Calculated properties

1. lanthanum nickel phosphide LaNi2P2 [I4/mmm], at 7.5 GPa: r²SCAN ΔV/V0 -5.372 %
2. Pt2SiGe3 [P3m1]: PET-OMat-S (machine-learned potential) formation energy from the elements -0.11 eV atom⁻¹
3. TiTa2Mo [P4/mmm]: PET-MAD-S 1.6 (machine-learned potential) formation energy from the elements -0.11 eV atom⁻¹
4. AgAsCl6K [C2]: r²SCAN crystallographic density Dx 2.739 g cm⁻³, mean nearest-neighbor separation 2.480 Å, a-axis length 7.056 Å, cell parameter along the b axis 11.37 Å, lattice parameter c 6.593 Å, conventional unit cell angle β 95.04 °
5. P2STe2 [R-3m], cell parameters taken from Te2As2S: DFT-LDA computed band gap 0.19 eV
6. Sc4Sb3Se [Pm-3m]: TPSS near-Fermi-level density of states (DOS, window half-width ≈ 0.2 eV) 0.302 states/eV per atom
7. trilead tetraoxide [Pbam]: r²SCAN formation energy from the elements -1.14 eV atom⁻¹; vs expt.: Pb3O4 (tetragonal, P42/mbc): formation enthalpy -734.7 kJ/mol (298 K)
8. BN3Zr4 [Pm-3m]: GGA-PBEsol lowest ω_opt(Γ) (< 0 if imaginary) 204.9 cm⁻¹
9. F3Na3O3W [R3], +2.4% [0001] uniaxial strain: r²SCAN static εr 5.9
10. aluminum carbide Al2C [P-3m1]: r²SCAN+D3(BJ) near-Fermi-level density of states (DOS, window half-width ≈ 0.2 eV) 0.137 states/eV per atom
11. rock-salt CrN [Fm-3m]: r²SCAN (remark: doubtful) largest local spin magnetic moment μ_spin 2.490 μ_B; vs expt.: ordered moment 2.4 μB (for Cr, in the orthorhombic phase below the Néel point, by neutron diffraction)
12. ordered Rb0.5Na0.5NbO3 [Pm], cell parameters taken from KNaNb2O6: r²SCAN static εr 313.4